{"formula": "Mo3WS6Te2", "sg": "P3m1", "case": "Fe-for-Mo substitution (FeMo) (site 3 of 3), with 8.33% iron", "xc": "r2SCAN+rVV10", "lattice constant a [Å]": 3.263, "lattice constant c [Å]": 25.75, "mean distance from the doped site to its 6 nearest neighbours [Å]": 2.377, "change in volume per atom [%]": -0.132}
{"formula": "In5NP4", "sg": "I-4", "case": "Si-for-P substitution (SiP), 1/16 substitution", "xc": "DFT (r2SCAN)", "lattice constant a [Å]": 9.029, "lattice constant c [Å]": 5.745, "mean distance from the doped site to its 4 nearest neighbours [Å]": 2.565, "change in volume per atom [%]": 0.443}
{"formula": "KTe3O6F", "sg": "R-3", "case": "Ba substituting for K, 1 in 4", "xc": "DFT (r2SCAN)", "lattice constant a [Å]": 9.535, "lattice constant c [Å]": 13.94, "mean distance from the doped site to its 7 nearest neighbours [Å]": 2.820, "change in volume per atom [%]": 0.289}
{"formula": "In2Au2CaSr", "sg": "C2/m", "xc": "DFT (r2SCAN)", "lattice constant a [Å]": 8.387, "lattice constant b [Å]": 4.842, "lattice constant c [Å]": 7.596, "density [g/cm³]": 8.089, "mean distance to the nearest neighbour [Å]": 2.991, "mean distance from Sr to its 14 nearest neighbours [Å]": 3.579}
{"formula": "Re6Cs4Se13", "sg": "C2/c", "case": "W-for-Re substitution (WRe) (site 2 of 3), 1/12 substitution", "xc": "DFT (r2SCAN)", "lattice constant a [Å]": 10.56, "lattice constant b [Å]": 17.94, "lattice constant c [Å]": 14.35, "mean distance from the doped site to its 9 nearest neighbours [Å]": 2.614, "change in volume per atom [%]": 0.358}
{"formula": "W2TiMoTe8", "sg": "P3m1", "xc": "r2SCAN+rVV10", "lattice constant a [Å]": 3.585, "lattice constant c [Å]": 28.24}
{"formula": "WCaO4", "sg": "P2/c", "xc": "hybrid DFT (HSE06)", "lattice constant a [Å]": 5.162, "lattice constant b [Å]": 5.858, "lattice constant c [Å]": 5.142}
{"formula": "double perovskite La2LiSbO6", "xc": "DFT (r2SCAN)", "lattice constant a [Å]": 5.625, "lattice constant b [Å]": 5.734, "lattice constant c [Å]": 9.744, "experiment": "a = 5.623, b = 5.72 Å (neutron powder diffraction, on the paper's own axes)"}
{"formula": "TlSbSe2", "sg": "P1", "xc": "DFT (PBEsol)", "lattice constant a [Å]": 4.087, "lattice constant b [Å]": 8.999, "lattice constant c [Å]": 12.48}
{"formula": "Zn3Cd5S8", "sg": "P3m1", "case": "In-for-Cd substitution (InCd) (site 2 of 5), 1/15 substitution", "xc": "DFT (r2SCAN)", "lattice constant a [Å]": 4.011, "lattice constant c [Å]": 26.76, "mean distance from the doped site to its 4 nearest neighbours [Å]": 2.528, "change in volume per atom [%]": 0.674}
{"formula": "CuYSe2", "sg": "P2_1/c", "case": "Sc-for-Y substitution (ScY), 1/8 substitution", "xc": "hybrid DFT (HSE06)", "lattice constant a [Å]": 6.626, "lattice constant b [Å]": 7.260, "lattice constant c [Å]": 7.018, "mean distance from the doped site to its 11 nearest neighbours [Å]": 3.068, "change in volume per atom [%]": -1.119}
{"formula": "SnCdCu2S2Se2", "sg": "Fmm2", "case": "Cl-for-Se substitution (ClSe), 1/8 substitution", "xc": "DFT (r2SCAN)", "lattice constant a [Å]": 7.994, "lattice constant b [Å]": 7.931, "lattice constant c [Å]": 11.49, "mean distance from the doped site to its 4 nearest neighbours [Å]": 2.669, "change in volume per atom [%]": -0.268}
{"formula": "triclinic WCuO4", "case": "Y-for-W substitution (YW), 1/4 substitution", "xc": "DFT (r2SCAN)", "remark": "not the ground state", "lattice constant a [Å]": 4.699, "lattice constant b [Å]": 4.996, "lattice constant c [Å]": 5.861, "mean distance from the doped site to its 6 nearest neighbours [Å]": 2.257, "change in volume per atom [%]": 1.690}
{"formula": "MnNaRb2F6", "sg": "I4/mmm", "case": "Co-for-Mn substitution (CoMn), 1/4 substitution", "xc": "DFT (r2SCAN)", "lattice constant a [Å]": 5.894, "lattice constant c [Å]": 8.595, "mean distance from the doped site to its 4 nearest neighbours [Å]": 1.938, "change in volume per atom [%]": -0.564}
{"formula": "Co2MnGe", "sg": "Fm-3m", "xc": "DFT (PBEsol)", "lattice constant a [Å]": 5.653, "density [g/cm³]": 9.024, "mean distance to the nearest neighbour [Å]": 2.448, "mean distance from Ge to its 8 nearest neighbours [Å]": 2.448, "experiment": "a = 5.75 Å (L2_1)"}
{"formula": "RuZr2Ge2", "sg": "P4/mbm", "xc": "DFT (r2SCAN)", "lattice constant a [Å]": 6.474, "lattice constant c [Å]": 4.168, "density [g/cm³]": 8.151, "mean distance to the nearest neighbour [Å]": 2.590, "shortest distance between two atoms [Å]": 2.508}
{"formula": "CuAgYLa", "sg": "F-43m", "case": "Ca-for-Y substitution (CaY), 1/8 substitution", "xc": "DFT (PBEsol)", "lattice constant a [Å]": 7.215, "mean distance from the doped site to its 8 nearest neighbours [Å]": 3.216, "change in volume per atom [%]": 0.462}
{"formula": "InAsSnS", "sg": "R3m", "xc": "DFT (r2SCAN)", "lattice constant a [Å]": 4.660, "lattice constant c [Å]": 17.56, "density [g/cm³]": 5.137, "mean distance to the nearest neighbour [Å]": 2.646, "mean distance from As to its 4 nearest neighbours [Å]": 2.745}
{"formula": "chalcopyrite MgGeP2", "case": "Pb-for-Ge substitution (PbGe), with 25% lead", "xc": "hybrid DFT (HSE06)", "lattice constant a [Å]": 5.806, "lattice constant c [Å]": 10.93, "mean distance from the doped site to its 4 nearest neighbours [Å]": 2.570, "change in volume per atom [%]": 4.596}
{"formula": "In2BP2As", "sg": "Cm", "xc": "hybrid DFT (HSE06)", "lattice constant a [Å]": 12.91, "lattice constant b [Å]": 3.796, "lattice constant c [Å]": 5.650, "density [g/cm³]": 5.015, "mean distance to the nearest neighbour [Å]": 2.205, "mean distance from B to its 4 nearest neighbours [Å]": 2.097}
{"formula": "Zr2InC", "sg": "R-3m", "xc": "DFT (r2SCAN)", "lattice constant a [Å]": 3.362, "lattice constant c [Å]": 22.52}
{"formula": "glaserite-type LuRb3P2O8", "xc": "DFT (r2SCAN)", "lattice constant a [Å]": 5.644, "lattice constant c [Å]": 8.080}
{"formula": "Cu5Pt6", "sg": "P1", "case": "Zn-for-Cu substitution (ZnCu) (site 4 of 5), 1/15 substitution", "xc": "DFT (r2SCAN)", "lattice constant a [Å]": 4.681, "lattice constant b [Å]": 6.003, "lattice constant c [Å]": 6.019, "mean distance from the doped site to its 12 nearest neighbours [Å]": 2.691, "change in volume per atom [%]": 0.359}
{"formula": "Sr2BaO3", "sg": "Immm", "xc": "hybrid DFT (HSE06)", "lattice constant a [Å]": 3.721, "lattice constant b [Å]": 5.293, "lattice constant c [Å]": 11.25}